[rev-vdW-DF2] rhombohedral Cl2F3Li5 (space group R-3m): theoretical band gap = 4.61 eV
[PBE0@PBE] M'-type O4TaY, under 2.5 GPa: theoretical band gap = 6.63 eV; vs experiment: O4TaY (P2/c): optical gap = 5.1 eV (at an unstated temperature, from absorption and luminescence, on a powder)